Simulation summary

Crystal & Space group & System & Method & Calculated bandgap [eV] & expt. \\
\hline
ScNbRu2 & F-43m & - & DFT (r2SCAN) & 0.00 & - \\
Ga5O6(BO3) & Cmc2_1 & - & hybrid DFT (HSE06) & 5.13 & - \\
Pt8Te7 & R3m & - & r²SCAN+rVV10 & 0.00 & - \\
CdSnBi2 & I-42d & - & hybrid DFT (HSE06) & 0.00 & - \\
Mg5Bi2Te2 & P-3m1 & - & hybrid DFT (HSE06) & 1.09 & - \\
mullite-type Bi2Ga4O9 & - & - & G0W0 with spin-orbit coupling & 4.62 & band gap = 2.75 eV (powder) \\
CuAl5O8 & F-43m & - & DFT (r2SCAN) & 1.34 & - \\
SnWO4 & Pnna & - & hybrid DFT (HSE06) & 1.92 & band gap = 1.7 eV (α (orthorhombic), indirect, approximate) \\
BiScO2(OH)2 & Cm & - & hybrid DFT (HSE06) & 3.09 & - \\
Li2CdCl4 & Fd-3m & - & r²SCAN+rVV10 & 4.27 & - \\
GaTeBr & Pnnm & start: r²SCAN & GW (G0W0 from r²SCAN) & 3.35 & - \\
Co4Ni5Pt9 & Cmmm & - & DFT (r2SCAN) & 0.00 & - \\